Computed values

Ca4AlAs (space group P4/mmm) by BEEF-vdW (remark: without LO-TO splitting) → highest-frequency Γ mode without LO–TO splitting 228 cm⁻¹
In4N3P (space group P3m1) by GGA-PBEsol (remark: without LO-TO splitting) → highest-frequency Γ mode without LO–TO splitting 538 cm⁻¹
MgSc3O (space group Pm-3m), under +1.5% shear between [110] and [001] by HSE06 hybrid DFT (remark: without LO-TO splitting) → highest-frequency Γ mode without LO–TO splitting 407 cm⁻¹
LaYPdZn (space group Amm2) by MACE-MPA-0 (machine-learned potential) (remark: without LO-TO splitting) → highest-frequency Γ mode without LO–TO splitting 146 cm⁻¹
CoZnSn2O6 (space group R3) by r2SCAN meta-GGA (remark: without LO-TO splitting) → highest-frequency Γ mode without LO–TO splitting 625 cm⁻¹
Ti3VAl2C2 (space group P3m1) by r2SCAN meta-GGA (remark: without LO-TO splitting) → highest-frequency Γ mode without LO–TO splitting 663 cm⁻¹
RuCuZn (space group P4/nmm), lattice fixed to that of RuCuAl by GGA-PBEsol (remark: without LO-TO splitting) → highest-frequency Γ mode without LO–TO splitting 284 cm⁻¹
NiAl (space group Pmmn) by PET-OMat-S (machine-learned potential) (remark: without LO-TO splitting) → highest-frequency Γ mode without LO–TO splitting 349 cm⁻¹
Al7As2Sb5 (space group R3m) by MACE-MPA-0+D3(BJ) (machine-learned potential) (remark: without LO-TO splitting) → highest-frequency Γ mode without LO–TO splitting 339 cm⁻¹
NaInO2 (space group I-42d) by GGA-PBEsol (remark: doubtful: it relaxed to a cell whose proportions differ from the given one's by over 8%; without LO-TO splitting) → highest-frequency Γ mode without LO–TO splitting 604 cm⁻¹
Cs2LiInF6 (space group P-3m1) by PET-OMAD-S (machine-learned potential) (remark: without LO-TO splitting) → highest-frequency Γ mode without LO–TO splitting 503 cm⁻¹
Li3Ti3Ir3SnSi2 (space group Imm2) by r2SCAN meta-GGA (remark: without LO-TO splitting) → highest-frequency Γ mode without LO–TO splitting 488 cm⁻¹
LaRhAs (space group I41md), -1.5% biaxial strain in the (001) plane by HSE06 hybrid DFT (remark: without LO-TO splitting) → highest-frequency Γ mode without LO–TO splitting 248 cm⁻¹
ScLaPt2Al2 (space group P-3m1), at p = 12 GPa by HSE06 hybrid DFT (remark: without LO-TO splitting) → highest-frequency Γ mode without LO–TO splitting 368 cm⁻¹
Mg4ZnS3Se2 (space group R3m), +1% (0001) biaxial strain, out-of-plane dimension fixed by GGA-PBEsol (remark: without LO-TO splitting) → highest-frequency Γ mode without LO–TO splitting 384 cm⁻¹
SrLaAuSTe2 (space group Cmcm), +1.6% (001) biaxial strain, out-of-plane dimension fixed by r2SCAN meta-GGA (remark: without LO-TO splitting) → highest-frequency Γ mode without LO–TO splitting 235 cm⁻¹
La2Ni3Si (space group P-6m2) by GGA-PBEsol (remark: without LO-TO splitting) → highest-frequency Γ mode without LO–TO splitting 325 cm⁻¹
CoNi3 (space group R-3m), +2.4% biaxial strain in the (0001) plane, other dimensions held by MACE-MPA-0 (machine-learned potential) (remark: without LO-TO splitting) → highest-frequency Γ mode without LO–TO splitting 250 cm⁻¹
Ti2ZrVGe2 (space group P-4m2) by PET-MAD-S 1.6 (machine-learned potential) (remark: without LO-TO splitting) → highest-frequency Γ mode without LO–TO splitting 315 cm⁻¹
KRb3Cl4F4 (space group Amm2), under +5.4% shear between [001] and [100] by HSE06 hybrid DFT (remark: without LO-TO splitting) → highest-frequency Γ mode without LO–TO splitting 485 cm⁻¹
CsNaPH (space group P3m1), at p = 3 GPa by r2SCAN meta-GGA (remark: without LO-TO splitting) → highest-frequency Γ mode without LO–TO splitting 2266 cm⁻¹
TaVIn (space group Imma) by MACE-MPA-0 (machine-learned potential) (remark: without LO-TO splitting) → highest-frequency Γ mode without LO–TO splitting 322 cm⁻¹
ZnSe by r²SCAN+D3(BJ)-ATM (remark: without LO-TO splitting) → highest-frequency Γ mode without LO–TO splitting 209 cm⁻¹ [observed: highest zone-centre phonon = 205 cm⁻¹ (zinc blende, powder, 300 K, Raman scattering)]
Bi2O2Te (space group I4/mmm), ε_biax = +1.6% in the (001) plane by MACE-MPA-0 (machine-learned potential) (remark: without LO-TO splitting) → highest-frequency Γ mode without LO–TO splitting 380 cm⁻¹